Simulation summary

kesterite Cu2BeSnSe4; r2SCAN+rVV10; total magnetic moment per atom 0.00 μ_B/atom
As2 Be1 Ga2 Te2 Zn1 in P2; r2SCAN; total magnetic moment per atom 0.00 μ_B/atom
As1 B1 Ge22 Ni20 Pt4 in P1, (01-1)-oriented surface, NM calculation; r2SCAN; specific surface energy 1.38 J m⁻²
Ba8 K8 Nb7 Pa1 S32 in Pm; r2SCAN; calculated bandgap energy 2.24 eV
B2 O7 Zn4 in F4_132, (100)-oriented surface; r2SCAN (remark: may be polar); specific surface energy 1.31 J m⁻²
Ni3 Sb1 Sn1 in P-6m2; r2SCAN; modulus of elasticity in shear 49 GPa; Young's modulus (Y) 133 GPa
F30 Ge1 Hf1 Mg4 Sn4 in P1; r2SCAN; D_calc 4.17 g cm⁻³; E_hull (compound itself excluded from the hull) 32 meV atom⁻¹; E_coh per atom 4.60 eV/atom
Al1 Cs1 Te3 Zn1 in P222_1; HSE06+D3; calculated minimum vertical gap between the valence and conduction bands 2.42 eV; calculated fundamental gap including spin–orbit effects 2.20 eV; D_calc 5.21 g cm⁻³; E_hull (compound itself excluded from the hull) 53 meV atom⁻¹
Co4AlGe3 in R3, (2-1-13) surface; r2SCAN; specific surface energy 1.53 J m⁻²
Cu2NiSi in Cmce, (210) surface, no spin; r2SCAN; specific surface energy 1.48 J m⁻²
NaPt2Al4 in P-3m1; r2SCAN; atomic volume 19.7 Å³ per atom
AlBO3 in Pnma; r2SCAN; bulk modulus 215 GPa [measured: AlBO3 (R-3c): bulk modulus 207.2 GPa (synchrotron powder XRD in a diamond anvil cell at room temperature)]
Co2 Ni1 Sn3 in Cmmm; r2SCAN; D_calc 8.65 g cm⁻³; E_hull (compound itself excluded from the hull) 38 meV atom⁻¹; E_coh per atom 3.98 eV/atom; density of states at the Fermi level 0.31 per eV per atom
Ti2VN3 in Pnma, (102) surface; r2SCAN; work function 3.04 eV
O48 Po1 Sr16 Ti15 in P-1; HSE06; E_form -3.16 eV/atom
Cr1 Li1 Mn1 O4 in P4_122; r2SCANh; E_form -2.31 eV/atom
Hf1 Pd2 in I4/mmm; r2SCAN; bulk modulus 171 GPa
Ag3 S4 V1 in I-42m; r2SCAN+rVV10; calculated bandgap energy 0.44 eV
Al1 K1 La2 Se5 in I4/mcm; r2SCAN; bulk modulus 48 GPa
ZrNiGe in Pnma; r2SCAN; modulus of elasticity in shear 90 GPa; Young's modulus (Y) 229 GPa
Cu1 Li11 Nb4 O48 Te8 Zr4 in P1; r2SCANh; E_form -2.11 eV/atom
LuYCu2O4 in R-3m, (10-14) surface, against: GaAs; HSE06, as a correction to r2SCAN+rVV10; HSE06-calculated ionization energy (IE) 5.33 eV; electron affinity χ calculated with HSE06 1.35 eV
Al16 Li16 S2 Se37 Zn8 in P1, (11-1)-oriented surface; r2SCAN+rVV10 (remark: perhaps lowered by a distortion); specific surface energy 0.66 J m⁻²
Al2 Si4 Ti3 in Amm2; r2SCAN; bulk modulus 130 GPa